First-principles data

| Crystal | Space group | Case | Method | Average volume per atom [Å3/atom] | experiment |
|---|---|---|---|---|---|
| SnAuAs | C2 | - | r2SCAN | 25 | - |
| Nb4Zn | Fmmm | - | r2SCAN | 17 | - |
| IrCa2O4 | I4/mmm | - | LDA | 12 | IrCa2O4 (P-62m): volume 11.70 Å³/atom (diffraction) |
| Pt2Mo | Immm | biaxial ε∥ = +2%, (010) plane | MS-PBEl | 15 | unstrained Pt2Mo (Immm): volume 15.06 Å³/atom (diffraction) |
| GaRu2Fe | Fm-3m | at 6 gigapascals | r2SCAN | 13 | - |
| Sb2RuFeO6 | P4/mmm | - | MACE-MPA-0 (machine-learned potential) | 12 | - |
| VZrO4 | P2/c | ferromagnetic order | r2SCAN | 10 | - |
| Zr3Hf2N4 | P-3m1 | biaxial ε∥ = +3%, (0001) plane | r2SCAN-L | 14 | - |
| Fe2PbCl6 | P-31m | - | MACE-MPA-0 (machine-learned potential) | 25 | - |
| AgCo3Mo3 | R3m | at 8 gigapascals | PBEsol | 13 | - |
| palmierite-type Nb2Ba3O8 | R-3m | - | HSE06 | 17 | volume 17.29 Å³/atom (diffraction) |
| ordered Zr0.5Ti0.5N | C2/m | - | SevenNet-0 (machine-learned potential) | 11 | - |
| antiperovskite InTi3N | - | biaxial ε∥ = -2.4%, (111) plane | PBEsol | 14 | - |
| MgCd4S4Se | Imm2 | - | PBEsol | 25 | - |
| ordered Ba0.8Ca0.2O | I4/m | - | SCAN+rVV10 | 19 | - |
| MgCdAgInS4 | Cm | - | PET-MAD-S 1.6 (machine-learned potential) | 24 | - |
| HgCu2GeSe2Te2 | Amm2 | +3.6% [100] uniaxial strain | PET-OMAD-S+D3(BJ) (machine-learned potential) | 25 | - |
| pavonite (Bi3AgS5) | - | - | PBEsol | 24 | volume 24.56 Å³/atom (293 K, diffraction) |
| Cu2Pt3Ba | P6/mmm | - | PET-OMAD-S (machine-learned potential) | 18 | - |
| Bi3SbSe2Te4 | Pm | biaxial ε∥ = -2%, (010) plane | PET-MAD-S 1.6+D3(BJ) (machine-learned potential) | 31 | - |
| In2Zn2S5 | R3m | biaxial ε∥ = -1.5%, (11-20) plane | HSE06+D3 | 21 | unstrained In2Zn2S5 (R3m): volume 22.00 Å³/atom (diffraction) |
| BC8 Si | - | +3.6% [001] uniaxial strain | PBEsol | 18 | unstrained Si (Ia-3): volume 18.26 Å³/atom (diffraction) |
| HfTi3CN3 | P4/mmm | +4.5% [110] uniaxial strain | GFN1-xTB (tight binding) | 10 | - |
| In6N5As | P31m | -1.6% [11-20] uniaxial strain | BEEF-vdW | 18 | - |
| Zr2Si | P4/nmm | - | PET-MAD-S 1.6 (machine-learned potential) | 20 | Zr2Si (I4/mcm): volume 19.29 Å³/atom (diffraction) |
| CuLaBaS2Te | Cmcm | - | PBEsol | 29 | - |
| PdPtLa2 | Pmc2_1 | - | r2SCAN | 25 | - |
| LaCsOTe | R3m | - | r2SCAN | 30 | - |
| C15H10O2 | P-1 | - | HSE06+D3 | 10 | volume 9.78 Å³/atom (296 K, diffraction) |
| MgZnO2 | I-42d | - | PBEsol | 12 | - |
| Bi4Ta3Hf2 | Cm | - | PBEsol | 23 | - |
| Ni3Co | P-6m2 | biaxial ε∥ = +1.5%, (0001) plane | CHGNet 0.3.0 (machine-learned potential) | 11 | - |